Calculated properties

W2Mg3 in Fmmm, #69; PET-OMAD-S (machine-learned potential); atomic volume: 17 A^3/atom
TaN in P63/mmc; DFT-PBE; atomic volume: 11 A^3/atom [experiment: volume = 9.89 Å³/atom (diffraction)]